Calculated properties

Task: estimate the PBE0 result for FePTe (P2₁/c) (in the FeAsTe lattice).
Answer: calculated band gap Eg 2.60 eV

Q: What does r2SCAN+D3(BJ) give for SnMoS3Te (P3m1) (remark: without LO-TO splitting)?
A: The highest phonon wavenumber at q = 0 (without LO–TO splitting) is 441 cm⁻¹.

Task: estimate the M06-SX result for NaSbTe₂ (R-3m).
Answer: calculated band gap Eg 1.35 eV
Experiment gives NaSbTe2 (alloy, Fm-3m) a band gap of 0.47 eV.

Q: What does r2SCAN+D3(BJ)+SOC give for Ba₂Ag₅LaSe₅S (Cm) ((010)-plane biaxial strain: +1%)?
A: The calculated band gap Eg is 1.47 eV.

Q: What does vdW-DF-cx give for nickel titanium (Pnma)?
A: The volume is 13.1 Å³ per atom.
As measured, TiNi (P21/m) has a volume of 13.68 Å³/atom (diffraction).

Q: What does HSE12s give for Fe₂Sb₂O₇ (C2/m) (in the Fe₂As₂O₇ lattice) (remark: doubtful: it relaxed to a cell whose proportions differ from the given one's by over 8%)?
A: The maximum spin magnetic moment on a single atom is 3.561 μ_B.

Task: estimate the r2SCAN meta-GGA result for Mg₂ScCu (I4/mmm).
Answer: bulk resistivity at room temperature 20.4 μΩ cm

Q: What does optPBE-vdW give for Zr2RhZn (Fm-3m) (remark: without LO-TO splitting)?
A: The highest phonon wavenumber at q = 0 (without LO–TO splitting) is 175 cm⁻¹.

Task: estimate the r2SCAN meta-GGA result for L10 PtPd.
Answer: volume 15.1 Å³ per atom

Q: What does MACE-MPA-0 (machine-learned potential) give for Rh2O3(II)-type gallium(III) oxide (uniaxial strain ε = +1% along [001])?
A: The volume is 9.8 Å³ per atom.
In experiments on unstrained Ga2O3 (C2/m), the volume is 10.44 Å³/atom (273 K, diffraction).

Q: What does r2SCAN meta-GGA give for MnPd2Pb (Fm-3m)?
A: The net magnetic moment μ is 1.12 μB per atom.

Task: estimate the PET-MAD-S 1.6+D3(BJ) (machine-learned potential) result for In₂Ga₆Se₇S (P3m1) ((0001)-plane biaxial strain: +0.5%) (remark: without LO-TO splitting).
Answer: highest phonon wavenumber at q = 0 (without LO–TO splitting) 319 cm⁻¹

Q: What does r2SCAN meta-GGA give for Hf₃ZrIr₄As₄ (P-43m)?
A: The density is 12.38 g cm⁻³, the average nearest-neighbor distance is 2.640 angstrom, the lattice constant a is 6.104 angstrom, the average distance between Zr and its 4 nearest neighbours is 2.653 angstrom and the average distance between Hf and its 4 nearest neighbours is 2.640 angstrom.

Task: estimate the PET-OMat-S (machine-learned potential) result for 9R-BaRuO3 (R-3m) (-2.4% uniaxial strain along [11-20]) (remark: without LO-TO splitting).
Answer: highest phonon wavenumber at q = 0 (without LO–TO splitting) 600 cm⁻¹
When unstrained BaRuO3 (9-layer polytype, R-3m) is measured, the highest zone-centre phonon is 625 cm⁻¹ (single crystal, 300 K, Raman scattering).

Task: estimate the r2SCAN+D3(BJ) result for Ag₃PdAl₃ (I4mm).
Answer: volume 15.5 Å³ per atom

Task: estimate the HSE06 hybrid DFT result for Na₂SnCl₄F₂ (C2/m).
Answer: average electron effective mass 0.59 m_e

Task: estimate the DFT (PBEsol) result for rutile-type zirconium dioxide (6 GPa).
Answer: calculated band gap Eg 3.68 eV
Measurements on ZrO2 (phase not stated) at ambient pressure find a band gap of 5.8 eV (indirect).

Task: estimate the DFT (PBEsol) result for Ti₃MoCuNi (I4/mmm).
Answer: minimum optical phonon frequency ω_min at the Γ point (imaginary modes negative) -33.86 cm⁻¹

Q: What does HSE06 hybrid DFT give for γ''-NbNi₃ (I4/mmm) (remark: without LO-TO splitting)?
A: The highest phonon wavenumber at q = 0 (without LO–TO splitting) is 252 cm⁻¹.

Q: What does HISS give for RaS₂ (C2/c) ((001)-plane biaxial strain: -0.8%)?
A: The volume is 31.5 Å³ per atom.

Task: estimate the DFT (PBEsol) result for GaAlSe₃ (Cc).
Answer: arithmetic mean of the Voigt and Reuss shear moduli 21.12 GPa, VRH Young's modulus 51.88 GPa, highest zone-center phonon frequency of the computed cell 401.1 cm⁻¹, polycrystalline Poisson's ratio ν (Hill average) 0.228, longitudinal wave velocity of the polycrystalline aggregate 3.645 km s⁻¹ and transverse wave speed cT in a polycrystalline solid 2.163 km s⁻¹

Task: estimate the DFT (PBEsol) result for CsRb₂InCl₄ (P2/m).
Answer: arithmetic mean of the Voigt and Reuss shear moduli 7.45 GPa, VRH Young's modulus 19.59 GPa, highest zone-center phonon frequency of the computed cell 149.9 cm⁻¹, polycrystalline Poisson's ratio ν (Hill average) 0.315, longitudinal wave velocity of the polycrystalline aggregate 2.897 km s⁻¹ and transverse wave speed cT in a polycrystalline solid 1.507 km s⁻¹

Task: estimate the rigid-ion Morse (force field) result for ilmenite-type zinc metasilicate (R-3) (uniaxial strain ε = -0.75% along [1-100]).
Answer: strain energy 0.387 meV per atom and uniaxial stress σ (positive in tension) -1.978 GPa

Q: What does HISS give for Ta₃NbTi₂C₆ (P3m1)?
A: The density of electronic states g(E) within roughly 0.4 eV on either side of the Fermi level is 0.225 states/eV per atom.

Q: What does HSE06 hybrid DFT give for BaAg₂Al (R-3m)?
A: The volume is 27.4 Å³ per atom.

Q: What does rVV10 give for TiPt₂S₃Se₃ (P3m1)?
A: The density of electronic states g(E) within roughly 0.2 eV on either side of the Fermi level is 0.170 states/eV per atom, the arithmetic mean of the Voigt and Reuss shear moduli is 28.64 GPa, the VRH Young's modulus is 71.24 GPa, the elastic stiffness constant C11 is 148.5 GPa, the elastic stiffness constant C12 is 44.44 GPa and the elastic stiffness constant C13 is 25.84 GPa.

Task: estimate the HISS result for spinel magnesium orthogermanate (uniaxial strain ε = -3% along [001]).
Answer: volume 9.8 Å³ per atom
Measurements on unstrained Mg2GeO4 (Fd-3m) find a volume of 10.01 Å³/atom (diffraction).

Task: estimate the DFT (PBEsol) result for V₂PdAuS₄ (P-3m1) (remark: doubtful).
Answer: phonon-limited basal-plane resistivity at room temperature 52.88 μΩ cm, ρc (phonon-limited, 300 K) 480.1 μΩ cm, λep 0.249 and electronic MFP λe (T = 300 K) 4.600 nm

Task: estimate the HSE06 hybrid DFT result for Hf₃GeC (Cmcm) (in the Hf₃SiC lattice).
Answer: density of electronic states g(E) within roughly 0.2 eV on either side of the Fermi level 0.368 states/eV per atom

Q: What does DFT-LDA give for Sc₂GeSb₂Te₇ (P-3m1)?
A: The formation enthalpy is -0.54 eV per atom.

Task: estimate the SevenNet-0 (machine-learned potential) result for Ti3Rh2NiGaAl2 (Amm2).
Answer: volume 14.7 Å³ per atom

Task: estimate the r2SCAN+SOC result for Sn₂Si₃ (Imm2) (6 GPa).
Answer: volume 23.7 Å³ per atom